{"compound": "InAlO3", "space_group": "R3", "method": "PBE", "effective mass of electrons [m₀]": 0.30}
{"compound": "SnSi2C3", "space_group": "P3m1", "method": "PW91", "compression modulus [GPa]": 168}
{"compound": "titania", "space_group": "Pnma", "system": "-1% equibiaxial strain in (010)", "method": "GFN1-xTB (tight binding)", "remark": "doubtful: it relaxed to a cell whose proportions differ from the given one's by over 8%", "E_strained − E_unstrained [meV/atom]": 0.694, "⟨σ_∥⟩ (tension positive) [GPa]": -0.349}
{"compound": "ordered In0.8Ga0.2Sb", "space_group": "Imm2", "method": "PBEsol", "crystal density [g cm⁻³]": 5.663, "average distance from each atom to its closest neighbor [angstrom]": 2.754, "a [angstrom]": 4.556, "lattice parameter b [angstrom]": 22.77, "lattice parameter c [angstrom]": 6.433, "mean distance d_avg of the 4 nearest atoms from the Sb site [angstrom]": 2.789}
{"compound": "NaKP2O6", "space_group": "R3", "method": "PBE", "crystal density [g cm⁻³]": 3.186, "average distance from each atom to its closest neighbor [angstrom]": 1.856, "a [angstrom]": 4.675, "lattice parameter c [angstrom]": 18.17}
{"compound": "MnFePd3Ni3", "space_group": "P4mm", "method": "r²SCAN+rVV10", "near-Fermi-level density of states (DOS, window half-width ≈ 0.2 eV) [states/eV per atom]": 0.512, "spin polarization around the Fermi energy [%]": -43.55, "max. atomic spin moment m_s [μ_B]": 3.946}
{"compound": "ordered Mo5Ge1.5Si1.5", "space_group": "Fmm2", "method": "PBE+D2", "calculated energy band gap [eV]": 0.00}
{"compound": "Zn4SSe2Te", "space_group": "I-4", "method": "PET-OMAD-S (machine-learned potential)", "cell volume per atom [Å³/atom]": 22.8}
{"compound": "ordered Si0.625Ge0.375", "space_group": "P-43m", "system": "+1.2% equibiaxial strain in (111)", "method": "PBE0@PBE", "calculated energy band gap [eV]": 1.59}
{"compound": "PtSnS3Se", "space_group": "P3m1", "system": "-2.4% equibiaxial strain in (0001)", "method": "r²SCAN+rVV10", "remark": "without LO-TO splitting", "highest-frequency Γ mode without LO–TO splitting [1/cm]": 360}
{"compound": "GaS", "system": "sheet, +6% uniaxial strain in its plane, at right angles to a shortest lattice vector", "method": "PBE0@PBE", "calculated energy band gap [eV]": 3.25}
{"compound": "β-quartz germanium oxide", "space_group": "P6222", "lab value": "GeO2 (P42/mnm): electronic permittivity 4.4 (along c)", "method": "PBEsol", "lowest optical phonon frequency at Γ (imaginary shown as negative) [1/cm]": -109.8, "mean electronic dielectric constant ε_∞": 2.776}
{"compound": "Mg3ZnO4", "space_group": "R3m", "method": "AM05", "calculated energy band gap [eV]": 2.25}
{"compound": "Hf2N2O", "space_group": "Cc", "method": "r2SCAN", "mean radius of the first coordination shell around the hafnium site [angstrom]": 2.155}
{"compound": "W4S5Se3", "space_group": "Pm", "system": "Pm order with 46% unlike pairs", "method": "PET-OMAD-S+D3(BJ) (machine-learned potential)", "cell volume per atom [Å³/atom]": 17.5}
{"compound": "S", "space_group": "P3121", "method": "GLLB-SC", "calculated direct gap E_g,dir [eV]": 4.133}